DFT-PBEsol run on La₂BiAs [P4/mmm] finished: volume per atom = 32 Å³ per atom
DFT-r2SCAN run on In₃AlP₂Sb₂ [Cm] finished: volume per atom = 29 Å³ per atom
TM run on Mn₄RhPt [F-43m] (remark: not the ground state) finished: volume per atom = 12 Å³ per atom
r2SCAN+D3(BJ) run on CI₅NS₂ [P-1] finished: volume per atom = 37 Å³ per atom
rigid-ion Morse (force field) run on SiO₂ [I4/m] finished: volume per atom = 11 Å³ per atom; vs measured: SiO2 (P3121): volume = 12.58 Å³/atom (diffraction)
DFT-PBEsol run on Zr2Mn3Al [R-3m], at 5 GPa finished: volume per atom = 14 Å³ per atom
DFT-PBEsol run on NbWIrCu [Pmm2] finished: volume per atom = 15 Å³ per atom
DFT-PBEsol run on Ag₂FeSnS₄ [Fmm2] finished: volume per atom = 22 Å³ per atom; vs measured: Ag2FeSnS4 (I-42m): volume = 22.57 Å³/atom (diffraction)
r2SCAN+D3(BJ) run on GaB3N4 [Imm2], at 4 GPa finished: volume per atom = 10 Å³ per atom
MACE-MPA-0 (machine-learned potential) run on AgAuGa₈ [C222] (remark: doubtful: it relaxed to a cell whose proportions differ from the given one's by over 8%) finished: volume per atom = 19 Å³ per atom
rev-vdW-DF2 run on SiBr₄ [I-43m] (remark: doubtful: two programs disagree under rev-vdW-DF2) finished: volume per atom = 39 Å³ per atom; vs measured: SiBr4 (P21/c): volume = 33.91 Å³/atom (147 K, diffraction)
DFT-PBEsol run on ordered ZnS₀.₅Se₀.₅ [Pmmn] finished: volume per atom = 17 Å³ per atom
PET-OMat-S (machine-learned potential) run on MnFeCo₃Ni₃ [P4mm] finished: volume per atom = 11 Å³ per atom
AM05 run on PdPtSi₂ [P4mm], +1% uniaxial strain along [100] finished: volume per atom = 14 Å³ per atom
PET-OMat-S (machine-learned potential) run on Co₄NiCu₅ [Cm], +2.4% biaxial strain in the (100) plane finished: volume per atom = 12 Å³ per atom
MACE-MPA-0+D3(BJ) (machine-learned potential) run on MgGeO3 [P21/m], -3% uniaxial strain along [010] finished: volume per atom = 12 Å³ per atom; vs measured: unstrained MgGeO3 (C2/c): volume = 10.88 Å³/atom (293 K, diffraction)
MACE-MPA-0 (machine-learned potential) run on wadsleyite (Mg₂SiO₄) finished: volume per atom = 10 Å³ per atom; vs measured: volume = 9.61 Å³/atom (diffraction)
rev-vdW-DF2 run on CdCu2ZnO4 [Imm2] finished: volume per atom = 13 Å³ per atom
DFT-r2SCAN run on NaBaHgBi [F-43m] finished: volume per atom = 34 Å³ per atom
DFT-r2SCAN run on HfMoNiGa₅ [Pmm2] finished: volume per atom = 15 Å³ per atom
DFT-HSE06 run on CuAgB₂Se₄ [I-4] finished: volume per atom = 18 Å³ per atom
SevenNet-0 (machine-learned potential) run on LiSr₂AuO₄ [P4/mmm], -1% biaxial strain in the (001) plane finished: volume per atom = 14 Å³ per atom
DFT-PBEsol run on La4InTe2S [I4/mmm] finished: volume per atom = 31 Å³ per atom
vdW-DF3-opt1 run on NiS₂ [P-3m1] finished: volume per atom = 15 Å³ per atom; vs measured: NiS2 (Pa-3): volume = 15.24 Å³/atom (135 K, diffraction)
DFT-HSE06 run on SrMoS₃ [Pm-3m] finished: volume per atom = 21 Å³ per atom
DFT-HSE06 run on Hg₃Zn₅S₆Te₂ [P3m1], +0.5% uniaxial strain along [0001] finished: volume per atom = 24 Å³ per atom
MACE-MPA-0 (machine-learned potential) run on InAl₃AsSb₃ [Amm2] finished: volume per atom = 30 Å³ per atom
HISS run on Ta₃Ti₂W₃ [Immm], +1.6% uniaxial strain along [001] finished: volume per atom = 17 Å³ per atom
DFT-HSE06 run on Rb₂TiClBr₅ [I4mm] finished: volume per atom = 33 Å³ per atom
PET-OMAD-S (machine-learned potential) run on Cd₂Sn₂HgTe₅ [P-1], P-1 order with 56% unlike pairs finished: volume per atom = 28 Å³ per atom
DFT-r2SCAN run on Pb₆SSe₄Te [P3m1], -1.2% biaxial strain in the (0001) plane finished: volume per atom = 30 Å³ per atom
PET-OMat-S (machine-learned potential) run on La8Al2Sb2SeS3 [C2/m] finished: volume per atom = 30 Å³ per atom